[PBEsol] Pd4Sc2LaMg(11-20) (R-3m, No. 166), 4.6 Å thick layer: E_vac − EF = 3.20 eV
[PBEsol] Ni8Si (I4/mmm, No. 139), neutral H interstitial defect, supercell of 27 atoms: density of electronic states g(E) within roughly 0.4 eV on either side of the Fermi level = 1.295 states/eV per atom, spin polarization P close to the Fermi level = -24.29 %, net spin magnetisation per cell = 5.764 μB, max. atomic spin moment ms = 0.299 μB
[PBEsol] chalcopyrite BeGeN2(110), 5.9 Å thick layer: calculated bandgap energy = 2.05 eV; vs experimental value: bulk BeGeN2 (Pmc21): band gap = 4.9 eV (powder, diffuse reflectance)
[r2SCAN+rVV10] Sn2Sb2Se5 (P-3m1, No. 164), Ge substituting for Sb, 1 out of 8: calculated largest eigenvalue gap in the neighborhood of the Fermi level = 0.260 eV, calculated occupied-unoccupied gap = 0.000 eV
[PBEsol] Ti2LaBa2O7 (I4/mmm, No. 139): cell parameter a = 3.951 angstrom, unit-cell parameter c = 20.92 angstrom
[HSEsol] AlB2-type MgB2 (P6/mmm), (10-11) surface, 12.7 Å film: calculated bandgap energy = 0.00 eV; vs experimental value: bulk MgB2 (P6/mmm): band gap = 0 eV (a metal, no gap)
[PBEsol] ordered Mg0.5Zn0.5CN2 (P2/m, No. 10): volume = 10.7 Å³/atom
[HSE06] L12 Pt3Co: density of electronic states g(E) within roughly 0.4 eV on either side of the Fermi level = 0.549 states/eV per atom, spin polarization P close to the Fermi level = -1.87 %, max. atomic spin moment ms = 2.508 μB; vs experimental value: ordered moment = 1.64 μB (L1_2 ordered, for Co, bulk, chemically ordered, polarized neutron scattering)
[rMS-RPBEl] Ni5CuTe8 (I-4m2, No. 119), neutral N interstitial defect, 28-atom host supercell, chemical potentials taken from the elemental phases (remark: doubtful: it includes the strain energy of another functional's geometry): defect formation energy = 3.00 eV
[LDA] AlIn2Zr3(110) (P4/mmm, No. 123), 6.5 Å thick layer: E_vac − EF = 4.01 eV
[r²SCAN] PdSrSb(100) (I41md, No. 109), 4.5 Å thick layer: E_vac − EF = 3.11 eV
[r2SCAN+SOC] Co2ZrBSi (I4mm, No. 107), C substituting for B, 1 out of 5 (remark: doubtful: the average over energy may be far from the value at the Fermi level itself, and can even change the other way): density of electronic states g(E) within roughly 0.4 eV on either side of the Fermi level = 0.468 states/eV per atom